* thortveitite (Sc2Si2O7) (C2/m): r2SCAN meta-GGA volume 11.6 Å^3/atom; vs measured: volume 11.47 Å³/atom (diffraction)
* Mg2Hg3Zn2S7 (R3m): r2SCAN meta-GGA volume 23.1 Å^3/atom
* HgZr2Mo (P4/mmm): PET-OMat-S (machine-learned potential) volume 20.4 Å^3/atom
* Ru3CuPtNi7 (Pmmm): HSE06 hybrid DFT volume 11.7 Å^3/atom
* rhombohedral V2O3: PET-OMat-S (machine-learned potential) volume 10.7 Å^3/atom; vs measured: volume 9.86 Å³/atom (diffraction)
* cinnabar-type HgTe: r²SCAN+D3(BJ) volume 31.2 Å^3/atom; vs measured: HgTe (F-43m): volume 33.70 Å³/atom (diffraction)
* Hf3Sc3CoSb2 (P-62m): r2SCAN meta-GGA volume 21.3 Å^3/atom
* Rb2GeBr2I2 (I4/mmm), biaxially strained by +2% in the (001) plane: r2SCAN meta-GGA volume 40.8 Å^3/atom
* antiperovskite Li3SeH, biaxially strained by +0.5% in the (111) plane: r2SCAN meta-GGA volume 12.1 Å^3/atom
* HgGaCl4 (P-1): SevenNet-0+D3(BJ) (machine-learned potential) volume 27.5 Å^3/atom
* IrCu4 (Immm): DFT (PBEsol) volume 12.1 Å^3/atom
* MoAl5 (R32): HSEsol volume 15.0 Å^3/atom; vs measured: MoAl5 (R-3c): volume 15.47 Å³/atom (diffraction)
* WTi2S6 (P-6m2): DFT-LDA volume 17.7 Å^3/atom
* Ta2SnSe4 (Imm2): r2SCAN meta-GGA volume 24.0 Å^3/atom
* VNbCN (C2/m), at a pressure of 12 GPa: r2SCAN meta-GGA volume 9.7 Å^3/atom
* ZrSe2O6 (P-3m1), biaxially strained by +1.5% in the (0001) plane: r²SCAN+D3(BJ) volume 15.8 Å^3/atom
* Rb2MgIBr3 (Immm), at a pressure of 6 GPa: r2SCAN meta-GGA volume 30.6 Å^3/atom
* TaTi2Mo13 (P4/mmm): HSE06 hybrid DFT volume 15.5 Å^3/atom
* ordered Sc2Cd0.5Zn0.5Cu (R-3m), biaxially strained by -1.5% in the (0001) plane: HSEsol+SOC volume 18.0 Å^3/atom
* Tl2LiTiCl6 (P-3m1): HSE06 hybrid DFT volume 26.9 Å^3/atom
* CoIn3 (P42/mnm): r2SCAN meta-GGA volume 20.5 Å^3/atom; vs measured: volume 20.70 Å³/atom (diffraction)
* La2MnPt3As4 (P-4m2), ferromagnetically ordered: SCAN+rVV10 volume 19.2 Å^3/atom
* ordered PbS0.625Se0.125Te0.25 (P2/m), uniaxially strained by +3% along [001]: HSE06 hybrid DFT volume 29.1 Å^3/atom
* PS2 (C2/m): r²SCAN+D3(BJ) volume 21.1 Å^3/atom
* simple cubic Sb: r²SCAN+rVV10 volume 29.2 Å^3/atom; vs measured: volume 31.55 Å³/atom (diffraction)
* MoAl (Pmma): OFR2 volume 15.0 Å^3/atom
* BaSbO3 (C2/m), uniaxially strained by +1.5% along [001]: HSE06 hybrid DFT volume 15.2 Å^3/atom
* BaYCu2Ga2 (P-3m1), +2.4% uniaxial strain along [1-100]: PET-OMat-S (machine-learned potential) volume 23.3 Å^3/atom
* ordered ScP0.5As0.5 (R-3m): r2SCAN meta-GGA volume 19.7 Å^3/atom
* Ta3B4 (Immm), uniaxially strained by -1.5% along [001]: PET-OMat-S (machine-learned potential) volume 10.3 Å^3/atom; vs measured: unstrained Ta3B4 (Immm): volume 10.30 Å³/atom (diffraction)
* Mo4Se3 (R-3m): r2SCAN meta-GGA volume 17.7 Å^3/atom
* W6Ru7 (R-3m): PET-OMat-S (machine-learned potential) volume 15.1 Å^3/atom